Computed values

According to DFT-PBEsol, Mn2FeSi in F-43m (remark: not the ground state; doubtful) has a mean atomic volume of 10.6 Å³/atom.

Experiment gives CdIn2O4 (Fd-3m) a volume of 13.75 Å³/atom (diffraction). At the DFT (LDA) level, cubic spinel CdIn2O4 shows a mean atomic volume of 13.7 Å³/atom.

According to PET-OMAD-S (machine-learned potential), Ba2SrCu3O6 in C2/m (+0.8% biaxial strain in the (100) plane) has a mean atomic volume of 14.3 Å³/atom.

At the HISS level, Li2ZnGeTe4 in I-4 shows a mean atomic volume of 29.6 Å³/atom.

At the DFT-HSE06 level, tetragonal Co2FeAl in P4/mmm, tetragonal shows a mean atomic volume of 11.8 Å³/atom.

At the SevenNet-l3i5 (machine-learned potential) level, orthorhombic Sn3Si2 in Imm2, orthorhombic (+0.5% [010] uniaxial strain) shows a mean atomic volume of 29.1 Å³/atom.

At the HISS level, orthorhombic Sc6Pd3LiAg2 in Immm, orthorhombic shows a mean atomic volume of 18.9 Å³/atom.

At the DFT-r2SCAN level, NbAl7 in Fm-3m shows a mean atomic volume of 16.0 Å³/atom.

At the DFT-r2SCAN level, orthorhombic ZrSnO4 in Cmmm, orthorhombic shows a mean atomic volume of 12.6 Å³/atom.

At the DFT-r2SCAN level, hexagonal SrCaNI in P-6m2, hexagonal shows a mean atomic volume of 24.9 Å³/atom.

At the revTPSS level, orthorhombic In3AlP3Sb in Pmm2, orthorhombic ((100) biaxial strain, ε = +2%) shows a mean atomic volume of 27.3 Å³/atom.

At the DFT-r2SCAN level, rhombohedral ZnB2GeO6 in R-3, rhombohedral shows a mean atomic volume of 8.7 Å³/atom.